DFT results

rhombohedral PuIn₂KCl₆ in R3
functional: HSE06
calculated electronic band gap: 3.47 eV

tetragonal AlZn₈ in I4/mmm
functional: r2SCAN
single-crystal elastic constant C11: 102 GPa
single-crystal elastic constant C12: 102 GPa
single-crystal elastic constant C13: 58.5 GPa
single-crystal elastic constant C33: 143 GPa
single-crystal elastic constant C44: 1.6 GPa
single-crystal elastic constant C66: 46.3 GPa

triclinic C₇H₁₄Ag₂N₄S₂ in P1̄
functional: r2SCAN+rVV10
in-plane electron effective mass: 7.0 m0
DOS effective mass m_d* of the conduction band: 4.5 m0
effective density of states at the conduction band edge at room temperature: 2.4e+20 per cm³
energy of the next conduction band above the lowest one: 0.53 eV
m_h: 4.6 m0
in-plane m_h*: 3.3 m0

orthorhombic AuPd₂Mg₅ in Pbam
functional: r2SCAN
ħω_p: 5.76 eV
Fermi velocity v_F (rms): 8.66 ×10⁵ m/s
bulk resistivity × electron mean free path: 13.5 ×10⁻¹⁶ Ω m²
ħω_p,min: 5.40 eV
largest principal plasma frequency: 6.13 eV
best-axis ρλ: 12.4 ×10⁻¹⁶ Ω m²

orthorhombic InAu₆Pd in Amm2
functional: r2SCAN
number of 5p electrons per indium atom in filled states: 2.4
mean energy of the filled indium 5p states measured from the Fermi level: -4.23 eV

Ba2Zn3AlGe4 in P-4m2
functional: r2SCAN
number of 4s electrons per germanium atom in filled states: 1.6
mean energy of the filled germanium 4s states measured from the Fermi level: -8.46 eV
number of 4p electrons per germanium atom in filled states: 3.6
mean energy of the filled germanium 4p states measured from the Fermi level: -2.77 eV

Mg3Au13 in P4mm
functional: r2SCAN
shortest Mg–Au bond length: 2.86 Å
nearest-neighbour spacing d(Au–Au): 2.88 Å

orthorhombic MnPbLiO₄ in Imma
functional: r2SCAN+U
EFG V_zz (Li): 0.09 ×10²¹ V/m²
Li-site field-gradient asymmetry parameter: 0.67
Li NQCC (absolute value): 0.087 MHz
position of the highest-frequency peak in the lithium NQR spectrum: 0.047 MHz
EFG V_zz (Pb): -21.0 ×10²¹ V/m²
Pb-site field-gradient asymmetry parameter: 0.96

CsTlCl4 in P21/c
functional: r2SCAN+rVV10
normalized first moment of the occupied Cl 3p projected density of states about the VBM: -0.92 eV

rhombohedral Ru₄Ba₇O₁₅Cl₂ in R3̄m
functional: r2SCAN
volume per atom: 18.0 Å^3/atom
experimental value: volume 17.79 Å³/atom (diffraction)

monoclinic CdTlK₂Br₆ in P2₁/c
functional: r2SCAN+rVV10
ħω_p: 1.34 eV
Fermi velocity v_F (rms): 2.41 ×10⁵ m/s
bulk resistivity × electron mean free path: 69.4 ×10⁻¹⁶ Ω m²
ħω_p,min: 1.09 eV
largest principal plasma frequency: 1.46 eV
best-axis ρλ: 55.9 ×10⁻¹⁶ Ω m²

C11H9BrO4 in P21
functional: r2SCAN+rVV10
number of 2p electrons per carbon atom in filled states: 2.6
normalized first moment of the occupied C 2p projected density of states about the VBM: -5.76 eV
number of 1s electrons per hydrogen atom in filled states: 0.7
normalized first moment of the occupied H 1s projected density of states about the VBM: -6.13 eV
number of 2p electrons per oxygen atom in filled states: 4.3
normalized first moment of the occupied O 2p projected density of states about the VBM: -5.03 eV

monoclinic TaErO₄ in C2/c
functional: r2SCAN
electron effective mass along a direction 9° from [001]: 1.1 m0
m_e* (9° from a*): 1.9 m0
effective electron mass in the b direction: 2.3 m0

monoclinic PdMnLi₄O₆ in C2
functional: r2SCAN+U
calculated E_g^dir: 2.30 eV

tetragonal V₄InCuS₈ in I4̄m2
functional: r2SCAN shifted to the HSE06 gap
refractive index in the long-wavelength limit: 3.15
high-frequency dielectric constant ε_∞: 9.94
real part of the complex refractive index at 589 nm: 3.06
zero-frequency electronic birefringence Δn(0): 0.038
birefringence value (Δn) at λ = 589 nm: 0.831
threshold energy for direct absorption of 1 per micrometer: 1.63 eV

orthorhombic SnPt₄La₆ in Cmcm, tin-119 Mössbauer spectra
functional: r2SCAN
Sn Mössbauer shift δ (w.r.t. CaSnO₃ or SnO₂): 1.95 mm/s
quadrupole splitting (QS) at the Sn site: 0.68 mm/s
EFG V_zz (Sn): -8.07 ×10²¹ V/m²
Sn-site field-gradient asymmetry parameter: 0.25

NaMoCl6 in P42/m
functional: r2SCAN+U+rVV10
largest on-site spin moment (sphere-integrated): 0.77 μB
energy of the most stable non-altermagnetic spin configuration with respect to the most stable altermagnetic one: -3.8 meV per magnetic atom

hexagonal TaTi₂B₆ in P6/mmm
functional: r2SCAN
absorptive part ε_2 of the interband dielectric function averaged from 800 to 2500 nm: 19

orthorhombic AlBi₃Se₆ in Cmc2₁
functional: r2SCAN+rVV10 shifted to the HSE06 gap
index of refraction for a-polarized light (589 nm): 5.13
refractive index n_b at 589 nm: 5.42
index of refraction along c at a wavelength of 589 nm: 4.85

tetragonal AlAgSiS₄ in I4̄
functional: r2SCAN
single-crystal elastic constant C16: -1.6 GPa

LiYS2 in R-3m
functional: r2SCAN
single-crystal elastic constant C11: 120 GPa
single-crystal elastic constant C12: 32.7 GPa
single-crystal elastic constant C13: 22.2 GPa
single-crystal elastic constant C33: 78.2 GPa
single-crystal elastic constant C44: 21.3 GPa
single-crystal elastic constant C14: -6.4 GPa

Zn-kapellasite (Cu₃ZnO₆H₆Cl₂)
functional: r2SCAN+U+rVV10
Cl NQCC (absolute value): 6.85 MHz
position of the highest-frequency peak in the chlorine NQR spectrum: 3.42 MHz

tetragonal AmCs₄O₅ in I4
functional: r2SCAN
shortest Am–O bond length: 1.99 Å
shortest Cs–O bond length: 2.91 Å

monoclinic VBa₂OF₆ in Cc
functional: r2SCAN+U
single-crystal elastic constant C11: 101 GPa
single-crystal elastic constant C12: 43.4 GPa
single-crystal elastic constant C13: 40.1 GPa
single-crystal elastic constant C22: 96.8 GPa
single-crystal elastic constant C23: 48.2 GPa
single-crystal elastic constant C33: 109 GPa